Calculated properties

compound, space group, case, theory, result, lab value
LaZrP2, "R-3m, No. 166", -, "a learned potential, quasi-harmonic to first order, on a structure that the potential relaxed and DFT didn't", "direction-averaged linear CTE at 300 K (MLIP) 7.8 ppm/°C; MLIP-predicted mean CLTE, 300 K to 1000 K 8.3 ppm/°C; MLIP-predicted mode-averaged Gruneisen parameter at T = 300 K 1.52; thermal pressure coefficient at 300 K from a machine-learning potential 2.59 MPa/K; MLIP-predicted coefficient of thermal expansion αa at 300 K 9.1 ppm/°C; MLIP-predicted axial thermal expansion coefficient αb at 300 K 9.1 ppm/°C", -
CuGe2P3, "Cc, No. 9", -, HSE, cell volume per atom 19.2 A^3/atom, -
Ga2Al5Ge3Sb6, "Imm2, No. 44", -, r²SCAN, net spin moment 0.00 Bohr magnetons per atom, -
HfO(ClO2)2, "C2/m, No. 12", -, "HSE06, on the structure from r2SCAN, of the electrons alone, at long wavelengths", birefringence at the HSE06 level 0.156; n (HSE06) 1.533, -
CsRbNaPO4, "P21/m, No. 11", -, r²SCAN, net spin moment 0.00 Bohr magnetons per atom, -
BaSbSe2I, "P212121, No. 19", -, r2SCAN+rVV10, ΔHf -1.23 eV per atom, -
AgGaGeSe4, "I-4, No. 82", -, r²SCAN, r2SCAN high-frequency relative permittivity 7.59, -
SrZnSnS4, Ama2, -, r2SCAN+rVV10, calculated smallest valence-to-conduction band separation at the same k-point 2.70 eV, "SrZnSnS4 (orthorhombic, Fdd2): band gap 2.83 eV"
ZnSnPo2, "P3m1, No. 156", -, r2SCAN+rVV10, volumetric mass density 7.44 g cm⁻³; energy relative to the most stable decomposition products 58 meV/atom; atomization energy per atom 2.66 eV per atom, -
MgRu6P4, "P-6m2, No. 187", -, r2SCAN+rVV10, cell volume per atom 13.5 A^3/atom, -
HfTi2Ta2Sb, "P4/mmm, No. 123", -, r²SCAN, cell volume per atom 18.7 A^3/atom, -
LaOF, "F-43m, No. 216", -, r²SCAN, εs 15.6, -
ScGaAl3, "Cmmm, No. 65", -, GGA-PBEsol, cell volume per atom 16.7 A^3/atom, -
Cs2KAlBr6, "Fm-3m, No. 225", -, r2SCAN+rVV10, net spin moment 0.00 Bohr magnetons per atom, -
CaGeTe2, "Fd-3m, No. 227", -, HSE, calculated band gap 2.29 eV, -
KAuTe2, P4/mbm, -, r2SCAN+rVV10, ΔHf -0.58 eV per atom, -
Cd2AlCl5, "P1, No. 1", -, r2SCAN+rVV10, calculated band gap 3.07 eV, -
AgIF2, "R-3m, No. 166", -, r2SCAN+D4, calculated smallest valence-to-conduction band separation at the same k-point 0.23 eV, -
ScZr3Cd4, "I4/mmm, No. 139", -, GGA-PBE, volumetric mass density 7.29 g cm⁻³; energy relative to the most stable decomposition products 51 meV/atom; atomization energy per atom 3.33 eV per atom; density of states at the Fermi level 1.00 per eV per atom, -
NaOH·2H2O, "Cm, No. 8", -, r2SCAN+rVV10, net spin moment 0.00 Bohr magnetons per atom, -
Nb4C3S, "P3m1, No. 156", -, anisotropic Eliashberg theory in PBEsol, anisotropic Eliashberg Tc 6.1 K, -
CuS2, "Pnnm, No. 58", element: Cu, "a learned potential, harmonic, on a structure that the potential relaxed and DFT didn't", "minimum optical mode frequency at Γ from a machine-learning force field (MLFF, imaginary modes negative) 79 1/cm; highest Γ-point phonon frequency without LO-TO splitting (machine-learning potential) 538 1/cm; phonon ω_min over cell-doubling q (ML potential, < 0 if imaginary) 63 1/cm; most negative phonon frequency (MLIP, 0 if no imaginary modes) 0 1/cm; upper limit of the phonon spectrum predicted by an ML potential 538 1/cm; ⟨ωph⟩ (ML potential) 211 1/cm", "CuS2 (Pa-3): highest zone-centre phonon 512 cm⁻¹ (powder, Raman scattering in a diamond anvil cell)"
Tl2TeS3, Pnma, -, r2SCAN+rVV10, ΔHf -0.21 eV per atom, -
LiMnSe2, "P-6m2, No. 187", -, r²SCAN, net spin moment 1.03 Bohr magnetons per atom, -